Computed values

At the LDA+U level, Pb3VMnO8 [R3m] shows a magnetic moment per atom of 0.15 μ_B/atom. According to PBEsol, ordered Cd0.5Zn0.5S0.75Se0.25 [P3m1, no. 156] has a minimum optical phonon frequency ω_min at the Γ point (imaginary modes negative) of 33.36 1/cm. According to PET-OMat-S (machine-learned potential), CoNiB [Ima2] (+1.6% biaxial strain in the (001) plane) has a volume of 8.8 A^3/atom. According to r²SCAN, an atomically thin sheet of MoSe3TaTe has an a-axis lattice constant of 3.464 Å, a lattice parameter b of 6.009 Å, a mean nearest-neighbor separation of 2.586 Å, a thickness between the outermost atoms of 3.524 Å, a minimum first-shell coordination distance d_min of Se of 2.542 Å and a largest Se–ligand distance in the first coordination shell of 2.595 Å. According to PBEsol, ordered ScIn0.5Ga0.5O3 [R3, no. 146] (+4.5% shear strain between [0001] and [11-20]) has a mean nearest-neighbor separation of 2.007 Å, a minimum first-shell coordination distance d_min of O of 1.936 Å and a largest O–ligand distance in the first coordination shell of 2.291 Å. At the r²SCAN level, ordered SbP0.5As1.5Ga [Pm, no. 6] (remark: doubtful) shows an average electron effective mass of 0.78 m₀. According to r²SCAN, L12 Ag3Mg has a volume of 17.5 A^3/atom. As measured, it has a volume of 17.34 Å³/atom (diffraction). According to PBEsol, hexagonal manganese monoantimonide has a minimum optical phonon frequency ω_min at the Γ point (imaginary modes negative) of 125.0 1/cm. According to SevenNet-0 (machine-learned potential), Ag2O3Se3V2 [R3, no. 146] (at 4 GPa) has a volume of 16.3 A^3/atom. According to PBEsol, rock-salt InAs [Fm-3m] (+0.8% uniaxial strain along [110]) has a D_calc of 6.953 g/cm3, a mean nearest-neighbor separation of 2.825 Å, a minimum first-shell coordination distance d_min of In of 2.825 Å, a largest In–ligand distance in the first coordination shell of 2.832 Å and an average lateral strain of -0.266 %. As measured, unstrained InAs (phase not stated) has a density of 5.67 g/cm³ (single crystal, 4 K). According to GFN1-xTB (tight binding), ordered Sn0.2Si0.8C [I-4m2, no. 119] (-3% biaxial strain in the (100) plane) (remark: doubtful) has an average electron effective mass of 0.43 m₀. According to HSE06, HfZrTi2O8 [P422] (-3% uniaxial strain along [110]) has a theoretical lowest direct bandgap of 4.558 eV. At the PBEsol level, InGaN2 [P3m1] shows a theoretical band-gap energy of 0.30 eV. When In0.5Ga0.5N (alloy, wurtzite, P63mc) is measured, the band gap is 1.75 eV (film, 295 K, optical absorption). According to HSEsol, an atomically thin sheet of S4SnTi (+2.4% biaxial strain in its plane) has an ionisation energy of 7.19 eV. At the HSE06@PBE level, O6PbSr2Zr [Fm-3m, no. 225] shows a theoretical lowest direct bandgap of 4.530 eV. At the PBE level, CCr2Ta3 [P4132, no. 213] shows a largest local spin magnetic moment μ_spin of 0.000 μB.